Simulation summary

crystal, symmetry, case, theory, remark, result, measured
Ru2Ni6Si3Ge, Pm, +0.5% biaxial strain in the (100) plane, DFT-PBEsol, -, mean atomic volume 12 A^3/atom, -
Co₃Ag₄Cu, P2/m, -, DFT (LDA), -, electronic density of states near the Fermi level (within about 0.2 eV) 1.046 states/eV per atom; spin polarisation near the Fermi level -67.34 %; largest local magnetic moment (spin contribution) 1.741 μ_B, -
La2Pd4Sn3Si, P-4m2, -, r2SCAN+SOC, -, electronic density of states near the Fermi level (within about 0.2 eV) 0.505 states/eV per atom, -
NiAg₂Sn₃, P3m1, -, DFT-PBEsol, -, E_form 0.1 eV atom⁻¹, -
HfWO₅, Pm, -, PET-OMat-S (machine-learned potential), -, wavenumber of the lowest-lying optical phonon at the Brillouin zone centre (negative if imaginary) 57.46 cm-1, -
CdScRhPt, F-43m, -, DFT-HSE06, without LO-TO splitting, ω_max(Γ) 225 cm-1, -
KYHfTiO6, F-43m, -, DFT-r2SCAN, -, mean atomic volume 13 A^3/atom, -
Li₃CuI₄, Amm2, -, PET-OMat-S (machine-learned potential), without LO-TO splitting, ω_max(Γ) 324 cm-1, -
Ba₂AuS₂Br, R3̄m, -, DD-RSH-CAM, -, "calculated direct gap E_g,dir 4.902 eV", -
Re₂Sn₃Te₁₀, P3̄m1, -, BEEF-vdW, -, E_form 0.1 eV atom⁻¹, -
CrPd₄Au₃, I4/mmm, NM calculation, DFT-r2SCAN, doubtful: it includes the strain energy of another functional's geometry, ΔE vs. ferromagnetic start 1845 meV per Cr atom, -
Ti₈Co₃Cu₅, P4mm, -, DFT-r2SCAN, -, E_form -0.1 eV atom⁻¹, -
ordered SnSe₀.₇₅Te₀.₂₅, -, "2D slab, under an in-plane biaxial strain of +2.25%", DFT-r2SCAN, -, directionally averaged hole effective mass (harmonic mean) 0.320 mₑ; E_strain 6.334 meV atom⁻¹; average in-plane stress (tensile positive) 0.877 N/m, -
TaAg3, P4/nmm, -, DFT-r2SCAN, -, mass density 12.04 g/cm^3; mean distance to the closest neighbouring atom 2.836 Å; cell length a 2.836 Å; unit-cell parameter c 17.31 Å; average of the 12 shortest interatomic distances from the Ta site 2.939 Å, -
C₂₀H₁₆Br₂, P1̄, 4.5 GPa, r2SCAN+D3(BJ)+SOC, -, mean atomic volume 8 A^3/atom, "C20H16Br2 (P-1) at ambient pressure: volume = 10.60 Å³/atom (133 K, diffraction)"
Si2H2Cl4, P21/c, at 6 GPa, r2SCAN+rVV10, -, wavenumber of the lowest-lying optical phonon at the Brillouin zone centre (negative if imaginary) 60.99 cm-1, -
MgZnSe2, P-6m2, +3% uniaxial strain along [0001], PET-MAD-S 1.6+D3(BJ) (machine-learned potential), -, wavenumber of the lowest-lying optical phonon at the Brillouin zone centre (negative if imaginary) -123.8 cm-1, -
CoB, Pnma, "(100) plane strained biaxially by +1.5%, remaining dimensions unchanged", DFT-r2SCAN, -, electronic density of states near the Fermi level (within about 0.2 eV) 0.182 states/eV per atom; E_strain 7.827 meV atom⁻¹; avg. in-plane stress (+ = tension) 10.92 GPa, -
TiAu2, I4/mmm, "+1.5% biaxial strain in the (110) plane, other dimensions held", DFT-r2SCAN, -, total magnetic moment per atom 0.2 μB/atom, -
TiPt₃Al₅, Imm2, [100] axis strained uniaxially by +1%, LAK, -, electronic density of states near the Fermi level (within about 0.2 eV) 0.530 states/eV per atom, -
Cu₂ZnTiSe₄, I4̄2m, -, DFT-PBEsol, -, mean atomic volume 21 A^3/atom, -
ScNiO3, R3c, -, rSCAN, -, electronic density of states near the Fermi level (within about 0.2 eV) 0.142 states/eV per atom; spin polarisation near the Fermi level 100 %; largest local magnetic moment (spin contribution) 0.940 μ_B, -
YLu₅Ru₄Ni₂, I4/mmm, -, r2SCAN+rVV10, -, electronic density of states near the Fermi level (within about 0.4 eV) 0.483 states/eV per atom, -
YLuAu₂In₄, Amm2, lattice fixed to that of YLuNi₂In₄, DFT-r2SCAN, -, mean distance to the closest neighbouring atom 2.790 Å; average of the 9 shortest interatomic distances from the Au site 2.835 Å, -